Simulation summary

At the HSEsol level, a 2D form of InS shows a theoretical bandgap energy of 2.87 eV.

At the DFT-r2SCAN level, neutral antisite La on the Y sublattice (La_Y) in YLaB4C4 (space group P4/m, No. 83) (pure-element reservoirs, 40-atom supercell) (remark: doubtful: it includes the strain energy of another functional's geometry) shows a defect formation enthalpy ΔHf of 0.22 eV.

At the DFT-PBE level, a Pb substitutional on Ga (Pb_Ga) (site 3 of 3) in AlGa3As2P2 (space group P1, No. 1) (1 of 12 replaced) (remark: doubtful: it includes the strain energy of another functional's geometry) shows an energy of substitution of 2.03 eV.

According to DFT-PBEsol, a Sb substitutional on Ge (Sb_Ge) in CaSiGe (space group R3m, No. 160) (25% Sb doping) has a density of states within about 0.4 eV of the Fermi energy of 0.338 states/eV per atom.

According to DFT-PBE, the (100) surface plane of SnCuNi2 (space group Ama2, No. 40) (6.4-Å-thick slab) (remark: doubtful: it includes the strain energy of another functional's geometry) has a surface energy σ of 1.02 J/m2.

According to DFT-PBEsol, the (001) surface plane of Pb3SeTe2 (space group Immm, No. 71) (6.7-Å-thick slab) has an average nearest-neighbor distance of 3.067 Å, a slab thickness between the outermost nuclei of 4.477 Å and a minimum nearest-neighbour distance of 2.970 Å.

At the DFT-PBE level, B substituting for Ge in α-cristobalite GeO2 (space group P41212) (1 in 8) shows a theoretical largest spacing between adjacent energy levels near the Fermi level of 2.914 eV and a theoretical ε(lowest unoccupied) − ε(highest occupied) of 0.338 eV. When undoped GeO2 (rutile, P42/mnm) is measured, the band gap is 4.6 eV (single crystal, spectroscopic ellipsometry).

At the DFT-r2SCAN level, a neutral Al-site vacancy (V_Al) (site 2 of 5) in Al10MoW (space group P312, No. 149) (pure-element reservoirs, 36-atom supercell) shows a defect formation enthalpy ΔHf of 2.12 eV.

At the HSE06@PBE level, the (110) surface plane of chalcopyrite GaAgS2 (4.0-Å-thick slab) shows a theoretical bandgap energy of 3.63 eV. Experimentally, bulk GaAgS2 (chalcopyrite, I-42d) has a band gap of 2.68 eV.

At the HSEsol level, the (100) surface plane of In2ScN3 (space group Cmc21, No. 36) (16.0-Å-thick slab) shows a theoretical minimum vertical band gap of 2.363 eV.

According to PET-OMAD-S (machine-learned potential), BAlIn2Sb2As2 (space group Amm2) has a compression modulus of 59 GPa.

At the DFT-PBEsol level, the (001) surface plane of C11b Zr2Cu (16.6-Å-thick slab) shows an electron work function of 4.01 eV.